Calculations on CoAg$_4$Cu$_3$ (No. 156) ((10$\bar{1}$0) biaxial strain, ε = +0.75%) with PBEsol yield a volume of 14.2 Å³/atom.

Calculations on MgLa$_2$Cu$_3$Al$_4$ (No. 115) ((100) biaxial strain, ε = -3.6%) with PET-OMat-S (machine-learned potential) yield a volume of 19.2 Å³/atom.

Calculations on In$_2$Al$_3$As$_3$Sb$_2$ (No. 44) ((001) biaxial strain, ε = +1.5%) with r2SCAN yield a volume of 27.9 Å³/atom.

Calculations on La$_{12}$PdAuIn$_4$ (No. 189) ((0001) biaxial strain, ε = -0.75%) with PBEsol yield a volume of 30.0 Å³/atom.

With PET-OMat-S+D3(BJ) (machine-learned potential), we obtain for antimonyl iodide (No. 129) a volume of 22.4 Å³/atom.

With HSE06, we obtain for AgTlMnTe$_2$ (No. 22) (P = 1 GPa) a volume of 28.8 Å³/atom.

Calculations on Zr$_2$AuAl$_3$ (No. 166) with PBEsol yield a volume of 17.4 Å³/atom.

With vdW-DF-cx, we obtain for SiHBr$_3$ (No. 173) (P = 2 GPa) a volume of 24.8 Å³/atom.

Calculations on Cs$_3$SbO$_4$ (No. 44) with r2SCAN yield a volume of 26.5 Å³/atom.

Calculations on AgFe$_2$GaTe$_4$ (No. 5) with PET-OMat-S (machine-learned potential) yield a volume of 30.0 Å³/atom.

With HSE06, we obtain for MgCdZn$_4$O$_6$ (No. 143) ((0001) biaxial strain, ε = +3%) a volume of 13.0 Å³/atom.

Calculations on C$_6$H$_3$F$_3$ (No. 15) with rev-vdW-DF2 yield a volume of 10.8 Å³/atom. When it is measured, the volume is 11.65 Å³/atom (233 K, diffraction).